We ran LDA on HgBrI (P-4m2) and found that its volume is 34 Å³/atom. When TaTi3Si8 (Cm) (under uniaxial strain of +2.4% in the [010] direction) is calculated with SevenNet-l3i5 (machine-learned potential), the volume is 15 Å³/atom. When PtSnHf2S8 (P2/m) is calculated with PET-OMAD-S+D3(BJ) (machine-learned potential), the volume is 20 Å³/atom. When hexagonal diamond Si ((10-10)-plane biaxial strain: -0.5%) is calculated with PET-OMAD-S (machine-learned potential), the volume is 20 Å³/atom. As measured, unstrained Si (Fd-3m) has a volume of 20.02 Å³/atom (diffraction). When K4HBr3 (P4/mmm) is calculated with GGA-PBEsol, the volume is 33 Å³/atom. We ran PET-OMat-S (machine-learned potential) on Ga2Sc2Mg (P4/mbm) ((001)-plane biaxial strain: +1.5%) (remark: doubtful: it relaxed to a cell whose proportions differ from the given one's by over 8%) and found that its volume is 20 Å³/atom. Experiment gives unstrained Ga2Sc2Mg (P4/mbm) a volume of 20.07 Å³/atom (293 K, diffraction). When LaLuO3 (P3m1) (+2.4% biaxial strain in the (0001) plane) is calculated with MACE-MPA-0 (machine-learned potential), the volume is 15 Å³/atom. We ran PET-OMAD-S (machine-learned potential) on wurtzite GaN (P63mc) and found that its volume is 11 Å³/atom. In the lab, GaN (P63mc) shows a volume of 11.52 Å³/atom (diffraction).